Calculated properties

SrCu2O3 (space group Cmmm), -3.6% biaxial strain in the (010) plane, other dimensions held by GGA-PBEsol => density of states within about 0.2 eV of the Fermi level 0.314 states/eV per atom, energy relative to the unstrained cell 29.94 meV/atom, mean in-plane stress, positive in tension -10.33 GPa
Na2O (space group #224), same cell size and shape as Ag2O by PBE+D3 (remark: without LO-TO splitting) => highest zone-center phonon frequency 548 cm-1
1T-SnSe2, +1.5% strain applied along the [1-100] axis by GW (G0W0@PBE) => calculated band gap 0.61 eV; vs observed: unstrained SnSe2 (P-3m1): band gap 1.02 eV
SnGeTe2 (space group #160), +2% biaxial strain parallel to (0001) by GGA-PBEsol => volume 29.2 Å³/atom
SnGeSi2O8 (space group Cmm2), +0.8% biaxial strain in the (100) plane by GGA-PBEsol => longest distance from Sn to its first shell of neighbours 2.042 Å, strain normal to the (100) plane -0.316 %
Sr2TiHfO6 (space group Amm2), -2% biaxial strain in the (001) plane by PET-OMAD-S+D3(BJ) (machine-learned potential) => energy relative to the unstrained cell 10.55 meV/atom, mean in-plane stress, positive in tension -6.830 GPa
PtNiGeSi (space group Pmn21), +2.25% shear strain between [100] and [010] by r2SCAN meta-GGA => density of states at the Fermi level 0.287 states/eV per atom
InBNP (space group #156) by PBE+D3(BJ) => lowest optical phonon at the zone centre (negative if imaginary) 33.75 cm⁻¹
Ba3MgNb2O9 (space group #164) by r2SCAN meta-GGA => formation energy -3.22 eV/atom
V2RuB2 (space group #128) by GGA-PBE => largest spin moment on one atom 0.000 μB
B6As (space group #166) by GGA-PBEsol => volume 9.2 Å³/atom
Ta3VS10 (space group Amm2) by WC (remark: doubtful) => mean electron effective mass 2.40 m_e
InGaP2 (space group #156), +1.6% biaxial strain parallel to (0001) by GFN1-xTB (tight binding) => volume 24.7 Å³/atom
CdHgSe2 (space group R3m) by GGA-PBEsol => volume 28.5 Å³/atom
InSc2N3 (space group #164) by DFT-LDA => lowest optical phonon at the zone centre (negative if imaginary) 122.5 cm⁻¹
FeMn2 (space group P-3m1) by GGA-PBE (remark: doubtful) => lowest optical phonon at the zone centre (negative if imaginary) 128.5 cm⁻¹
IrCuAl2 (space group #123), biaxially strained by -3% in the (100) plane, cell otherwise fixed by GGA-PBE (remark: without LO-TO splitting) => highest zone-center phonon frequency 421 cm-1
Al3PAs2 (space group #156) by RPBE => transverse speed of sound in a polycrystal 3.649 km/s, elastic Debye temperature 423.1 K
InGaZnO4 (space group R3m) by GGA-PBEsol => formation energy -1.73 eV/atom
NiAs-type MgS by MACE-MPA-0 (machine-learned potential) => formation energy -1.40 eV/atom; vs observed: MgS (Fm-3m): formation enthalpy -346 kJ/mol (298.15 K)
wurtzite CdSe (space group #186) by GGA-PBE => shear modulus (Hill average) 14.62 GPa, Young's modulus (Hill average) 39.58 GPa, elastic constant C11 65.84 GPa, elastic constant C12 37.84 GPa, elastic constant C13 31.22 GPa; vs observed: shear modulus 15.3 GPa, Young's modulus 50 GPa, C11 74 GPa (single crystal, 298 K), C12 46.1 GPa (wurtzite), C13 39.3 GPa (at room temperature, on a single crystal)
HfWSe4, nanosheet by PBEsol+SOC (remark: doubtful) => work function 4.91 eV
Mg3P2 (space group #224) by PBE+D3 => volume 21.1 Å³/atom; vs observed: volume 20.75 Å³/atom (diffraction)
α-cristobalite SiO2, -1.5% strain applied along the [001] axis by HSE06@PBE => calculated smallest direct gap 7.340 eV; vs observed: unstrained SiO2 (P42/mnm): optical gap 8.75 eV (single crystal, 290 K, optical absorption threshold)
HfTiCu2Ge2 (space group #63) by GGA-PBEsol => formation energy -0.53 eV/atom
In2MnZrTe4 (space group #121) by GGA-PBEsol => net magnetic moment 0.00 μB/atom
HfNb2CN2 (space group #156), +3% biaxial strain parallel to (0001) by GGA-PBE => density of states within about 0.2 eV of the Fermi level 0.388 states/eV per atom
TiMoVN3 (space group #44) by r2SCAN meta-GGA => formation energy -1.13 eV/atom
Fe3InO6 (space group R3) by GGA-PBE => net magnetic moment 0.50 μB/atom
Cd2SeTe (space group #156) by PET-OMAD-S+D3(BJ) (machine-learned potential) => volume 30.0 Å³/atom
half-Heusler DyNiSb by PBE+U => volume 21.6 Å³/atom; vs observed: volume 20.92 Å³/atom (diffraction)
TiGe3O8 (space group C2/m) by GGA-PBEsol => lattice constant a 8.930 Å, lattice constant b 5.824 Å, lattice constant c 4.467 Å, density 5.629 g/cm³, mean distance to the nearest neighbour 1.896 Å, β of the conventional cell 90.19 °